First-principles data

* MnNi$_{4}$ in No. 139: PET-OMat-S (machine-learned potential) single-crystal elastic constant C44 132.7 GPa, isotropic Poisson ratio (VRH) 0.181, longitudinal acoustic velocity (polycrystalline average) 5.192 km/s, polycrystalline shear wave velocity 3.241 km/s, θ$_{D}$ from the mean sound velocity 481.0 K
* face-centered cubic Pt: DFT (LDA) single-crystal elastic constant C44 92.45 GPa, isotropic Poisson ratio (VRH) 0.393, longitudinal acoustic velocity (polycrystalline average) 4.326 km/s, polycrystalline shear wave velocity 1.816 km/s, θ$_{D}$ from the mean sound velocity 249.7 K [expt.: C44 = 76.5 GPa (fcc), Poisson's ratio = 0.39, longitudinal speed of sound = 3.96 km/s (polycrystal, 293 K), transverse speed of sound = 1690 m/s (fcc), Debye temperature = 240 K (compiled low-temperature limit)]
* BiFe$_{2}$O$_{6}$Ru in No. 146: PET-OMat-S (machine-learned potential) (remark: not the ground state) single-crystal elastic constant C44 34.60 GPa
* CoEu$_{3}$O$_{4}$ in No. 221: DFT-PBE single-crystal elastic constant C44 45.31 GPa, largest atomic spin magnetic moment 6.405 μB, isotropic Poisson ratio (VRH) 0.279, longitudinal acoustic velocity (polycrystalline average) 4.743 km/s, polycrystalline shear wave velocity 2.626 km/s, θ$_{D}$ from the mean sound velocity 354.6 K
* L12 Al$_{3}$Y in No. 221: vdW-DF-cx single-crystal elastic constant C44 66.32 GPa, isotropic Poisson ratio (VRH) 0.181, longitudinal acoustic velocity (polycrystalline average) 6.677 km/s, polycrystalline shear wave velocity 4.168 km/s, θ$_{D}$ from the mean sound velocity 511.3 K
* Cd2HfSnO6 in P4/m: MACE-MPA-0 (machine-learned potential) single-crystal elastic constant C44 63.99 GPa, isotropic Poisson ratio (VRH) 0.308, longitudinal acoustic velocity (polycrystalline average) 5.810 km/s, polycrystalline shear wave velocity 3.060 km/s, θ$_{D}$ from the mean sound velocity 434.7 K
* As$_{2}$In$_{3}$P in No. 186: GFN1-xTB (tight binding) single-crystal elastic constant C44 13.17 GPa, isotropic Poisson ratio (VRH) 0.370, estimated Vickers hardness (empirical correlation) 2.482 GPa, longitudinal acoustic velocity (polycrystalline average) 3.886 km/s, polycrystalline shear wave velocity 1.764 km/s, θ$_{D}$ from the mean sound velocity 196.1 K
* Mg$_{2}$O$_{5}$Zn$_{3}$ in No. 160: SevenNet-0 (machine-learned potential) single-crystal elastic constant C44 35.60 GPa, isotropic Poisson ratio (VRH) 0.348, longitudinal acoustic velocity (polycrystalline average) 6.388 km/s, polycrystalline shear wave velocity 3.084 km/s, θ$_{D}$ from the mean sound velocity 446.3 K